Computed values

Compound, Symmetry, Case, Method, Remark, Result, observed
scheelite-type PbWO4, I41/a, -, "r²SCAN, of the electrons alone, at long wavelengths", -, refractive index 2.140; birefringence 0.062, "refractive index = 2.2 (at emission maximum, 420-425 nm), size of the birefringence = 0.08 (stolzite, at 589 nm)"
tetragonal BeLa2N2, I4/mmm, -, anisotropic Eliashberg theory in PBEsol, -, superconducting temperature by anisotropic Eliashberg theory 12.6 K, -
tetragonal PaAs2, P4/nmm, -, PBEsol, -, rise of pressure for each kelvin at fixed volume and 300 K by PBEsol 3.24 MPa/K; absolute value of the mean linear thermal expansion at 300 K by PBEsol 9.3 10⁻⁶/K, -
Si3P2, P3m1, -, r²SCAN, -, mean mass of the heavier carrier 0.47 mₑ, -
PbCl2, P-3m1, -, r²SCAN+rVV10, -, volume 30.7 Å³/atom, PbCl2 (Pnma): volume = 25.91 Å³/atom (diffraction)
orthorhombic HgAu2P2, Cmcm, -, r²SCAN, -, density 10.37 g/cm³; cohesive energy 3.02 eV/atom; states at Fermi level 0.006 per eV per atom, -
RbNaZnTe2, Cccm, -, r²SCAN+rVV10, -, density 4.31 g/cm³; energy above competing phases 12 meV/atom; cohesive energy 2.68 eV/atom, -
orthorhombic Mo3Ti2Si3, Cmcm, -, r²SCAN+rVV10, -, magnetic moment 0.00 μB/atom, -
tetragonal AcSbO, P4/nmm, -, r²SCAN+rVV10, -, density 7.75 g/cm³; energy above competing phases 14 meV/atom; cohesive energy 5.61 eV/atom; states at Fermi level 0.17 per eV per atom, -
tetragonal KF2, I4/mmm, -, r²SCAN+rVV10, -, volume 16.8 Å³/atom, -
monoclinic Li3PO2S2, P21/c, -, r²SCAN+rVV10, -, energy above competing phases 14 meV/atom, -
rhombohedral Sn2GeBr6, R-3m, -, r²SCAN+rVV10, -, volume 32.1 Å³/atom, -
monoclinic PbPdC4N4, P2/c, -, HSE06, -, theoretical least direct gap 3.48 eV, -
orthorhombic CaGe, Cmcm, -, "r²SCAN, for the best-conducting or the mean polarisation", -, energy of the lowest plasmon for the best-conducting or the mean polarisation 13.17 eV, -
monoclinic I2O5, C2, -, PBEsol, -, volume 14.7 Å³/atom, -
BaSrNCl, P21/m, -, r²SCAN+rVV10, -, "lowest optical vibration 72 cm⁻¹; highest vibration at Γ, with the longitudinal shift 438 cm⁻¹; total width of the hyperbolic ranges 283 cm⁻¹", -
TlSbO3, P-31c, start: r²SCAN, G₀W₀@r²SCAN, -, least direct gap by G0W0 from r2SCAN 4.17 eV; excess of the least direct gap over the band gap by G0W0 from r2SCAN 0.00 eV, -
cubic CuLi2P, F-43m, -, r²SCAN, -, formation energy -0.56 eV/atom, -
Ba2SrCl6, P-62m, -, HSE06, -, theoretical band gap 5.66 eV, -
trigonal Zr2CCl2, P-3m1, -, r²SCAN, -, formation energy -1.74 eV/atom, -
monoclinic Na2Al2O7B2, C2, -, r²SCAN, -, formation energy -2.77 eV/atom, -
tetragonal Ru3Sc4Cl2, I4/mmm, -, r²SCAN+rVV10, -, highest plasma frequency of any direction 3.66 eV; difference between the highest and the lowest plasma frequency 2.65 eV, -
BaEr2Si3O10, P21/m, -, HSE06, 4f levels left out, theoretical band gap 6.64 eV, -
cubic ReO3, Pm-3m, -, r²SCAN, -, density 7.39 g/cm³; energy above competing phases -523 meV/atom; states at Fermi level 0.21 per eV per atom, density = 7.38 g/cm³ (D0_9)
AgBeF3, Cmc21, -, the Bethe-Salpeter equation (on r²SCAN's bands), -, binding energy of the lowest singlet exciton by the Bethe-Salpeter equation 1.656 eV; height of the first bright exciton above the lowest singlet 535 meV; total oscillator strength of the first bright exciton 0.12 per nm³; best-polarised oscillator strength of the first bright exciton 0.4 per nm³; height of the lowest singlet exciton above the lowest triplet 384.9 meV, -
Ag2CdI4, I-4, -, r²SCAN+rVV10, -, magnetic moment 0.00 μB/atom, -
CuSi2P3, Imm2, -, HSE06, -, magnetic moment 0.00 μB/atom, -
orthorhombic Sr2GeTeSe3, Ama2, -, r²SCAN, -, volume 31.9 Å³/atom, -
tetragonal SnCd2SiAs4, I-4, "temperature: 300, grain: 50", Boltzmann equation in PET-MAD (on a structure that the potential relaxed and DFT didn't), -, "mean lattice thermal conductivity at 300 K by the Boltzmann equation in a learned potential 6.70 W/(m K); lattice thermal conductivity in its best direction at 300 K by the Boltzmann equation in a learned potential 6.90 W/(m K); lattice thermal conductivity in its worst direction at 300 K by the Boltzmann equation in a learned potential 6.40 W/(m K); ratio of the best direction's lattice thermal conductivity to the worst's at 300 K by the Boltzmann equation in a learned potential 1.07; mean lattice thermal conductivity with one isotope of each element at 300 K by the Boltzmann equation in a learned potential 6.80 W/(m K); mean width of the phonons, as a share of their frequency, at 300 K by the Boltzmann equation in a learned potential 1.1 %", -
hexagonal CuLa3GeS7, P63, -, r²SCAN, -, formation energy -1.80 eV/atom, -
orthorhombic Ti2HfN, Cmmm, -, PET-OMat, -, rise of pressure for each kelvin at fixed volume and 300 K by a learned potential 3.00 MPa/K, -
tetragonal BiThSb, I4/mmm, -, r²SCAN, -, volume 31.3 Å³/atom, -